DFT results

r²SCAN gives Zr2Ti3N5 in C2/m (+1% uniaxial strain along [001]) a DOS within ~0.2 eV of EF of 0.404 states/eV per atom, an E_strained − E_unstrained of 1.115 meV atom⁻¹ and a uniaxial stress (tension positive) of 3.592 GPa.
vdW-DF-C09 gives Ti6AgAu in No. 139 a DOS within ~0.4 eV of EF of 1.558 states/eV per atom and a max. atomic spin moment ms of 0.001 μ_B.
PBE gives TaNbP2 in No. 44 (+1.6% biaxial strain in the (001) plane) (remark: without LO-TO splitting) a top zone-centre optical mode of 387 cm^-1.
PBE gives GeSi2N4 in No. 11 (+0.5% biaxial strain in the (100) plane) an a of 7.776 angstrom, a b lattice parameter of 2.998 angstrom, a cell length c of 7.858 angstrom, a mass density of 3.864 g/cm3, a ⟨dNN⟩ of 1.760 angstrom and a min. N–1NN distance of 1.740 angstrom.
r²SCAN gives Cd5S2Se2Te in No. 119 an electron band mass of 0.11 m_e.
MACE-MPA-0 (machine-learned potential) predicts that Rb4TiSe4 in P-43m has a mean atomic volume of 37 Å3/atom.
PBEsol predicts that InBAl4N6 in No. 8 has a mean atomic volume of 10 Å3/atom.
PBEsol predicts that Ga2AlPAs2 in No. 156 (remark: without LO-TO splitting) has a top zone-centre optical mode of 412 cm^-1.
RPBE predicts that NaAs in No. 19 (at 3 GPa) has a mean atomic volume of 24 Å3/atom.
PET-OMat-S (machine-learned potential) gives Ta4FeS8 in F-43m a bulk modulus of 82 GPa.
rVV10 predicts that PtSeTe in No. 156 (at 2 GPa) has a mean atomic volume of 23 Å3/atom.
GW (G₀W₀@PBE) gives MgZnO2 in No. 166 (+2% biaxial strain in the (0001) plane) a calculated E_gap of 4.0 eV. In the lab, Mg0.5Zn0.5O (alloy) shows a band gap of 4.5 eV (film, metastable solid solution).
PBEsol gives rutile GeO2 in P42/mnm a Hill shear modulus of 133.4 GPa, a Young's modulus E in the Hill approximation of 335.4 GPa, an elastic stiffness constant C11 of 295.9 GPa, an elastic stiffness constant C12 of 172.0 GPa, an elastic stiffness constant C13 of 166.8 GPa and an elastic stiffness constant C33 of 533.4 GPa. When it is measured, the shear modulus is 150.8 GPa (rutile structure, 298 K, isotropic average), the Young's modulus is 378 GPa (tetragonal), the C11 is 337.2 GPa (rutile structure, 298 K), the C12 is 188.2 GPa (single crystal, ultrasonics), the C13 is 187.4 GPa (rutile structure, 298 K) and the C33 is 599.4 GPa (rutile structure, 298 K).
PBE predicts that tungstic oxide in No. 221 (+2% biaxial strain in the (110) plane) has a calculated E_gap of 0.6 eV. Experiment gives unstrained WO3 (P21/c) a band gap of 2.7 eV.
r2SCAN+D3(BJ) gives Al2PAs in No. 156 (remark: doubtful: it includes the strain energy of another functional's geometry) a formation energy of -0.7 eV atom⁻¹.
PBE predicts that double perovskite Ba2LuNbO6 (remark: doubtful) has a lowest q = 0 optical phonon frequency ν_opt (minus sign if imaginary) of 35.64 cm^-1.
PET-MAD-S 1.6 (machine-learned potential) predicts that Te3MoO12 in P4/m (remark: without LO-TO splitting) has a top zone-centre optical mode of 954 cm^-1.
PBE+D3(BJ) predicts that HfSnCl8 in No. 3 (-1.5% uniaxial strain along [100]) has an E_strained − E_unstrained of 0.823 meV atom⁻¹ and a uniaxial stress (tension positive) of -0.489 GPa.
PET-OMAD-S (machine-learned potential) gives Ba2Hf2P3Cl3 in No. 187 (-4.5% biaxial strain in the (0001) plane) an E_strained − E_unstrained of 23.24 meV atom⁻¹ and a mean biaxial stress (tension positive) of -4.029 GPa.
PW91 gives Al2NP in No. 156 (+2.4% uniaxial strain along [1-100], other dimensions held) (remark: doubtful: the k-mesh, or the interpolation on it, may be too coarse; without LO-TO splitting) a top zone-centre optical mode of 620 cm^-1.
LDA predicts that Mg2MnSe3 in No. 12 (-1% biaxial strain in the (100) plane) has a calculated E_gap of 0.7 eV.
PBEsol predicts that PtNiSi2 in No. 31 (on the lattice of PtPdSi2) has a DOS within ~0.2 eV of EF of 0.327 states/eV per atom.
PBE+U gives KMgCrF6 in No. 74 a calculated lowest unoccupied minus highest occupied band energy on the Brillouin-zone sampling grid (can exceed the band gap, 0 if smaller than 0.1 eV) of 3.46 eV.
rigid-ion Morse (force field) predicts that TiGeO4 in No. 47 has a mean atomic volume of 10 Å3/atom.